Within PET-MAD-S 1.6 (machine-learned potential), TaVRu2 in No. 123 is found to have a mean atomic volume of 14.6 Å3/atom.
Within r²SCAN, Sr6AlGaN6 in P-6 is found to have a mean atomic volume of 19.2 Å3/atom.
GeSiO4 in No. 109 was studied in r²SCAN+rVV10, where its mean atomic volume equals 8.5 Å3/atom.
Within PET-OMat-S+D3(BJ) (machine-learned potential), BiSb3SeTe5 in No. 8 is found to have a mean atomic volume of 31.3 Å3/atom.
Within SevenNet-0+D3(BJ) (machine-learned potential), Sr6PbSnO2 in No. 123 is found to have a mean atomic volume of 27.1 Å3/atom.
Within PET-MAD-S 1.6 (machine-learned potential), GaTaC2 in No. 160 is found to have a mean atomic volume of 13.4 Å3/atom.
Within GGA-PBEsol, SnPbZrTiO6 in No. 25 is found to have a mean atomic volume of 13.5 Å3/atom.
HfSnSi2O8 in No. 71 was studied in MACE-MPA-0 (machine-learned potential), where its mean atomic volume equals 10.2 Å3/atom.
InGa2AlAsN3 in No. 8 was studied in GGA-PBEsol, where its mean atomic volume equals 16.2 Å3/atom.
brookite TiO2 in No. 61 was studied in GGA-PBE, where its mean atomic volume equals 11.0 Å3/atom. In the lab, it shows a volume of 10.72 Å³/atom (diffraction).
Within GGA-PBEsol, Al2MnCu in P4/mmm is found to have a mean atomic volume of 12.7 Å3/atom.
Within RPBE, PbTiO3 in No. 140 is found to have a mean atomic volume of 12.8 Å3/atom. In experiments on PbTiO3 (P4mm), the volume is 12.67 Å³/atom (158 K, diffraction).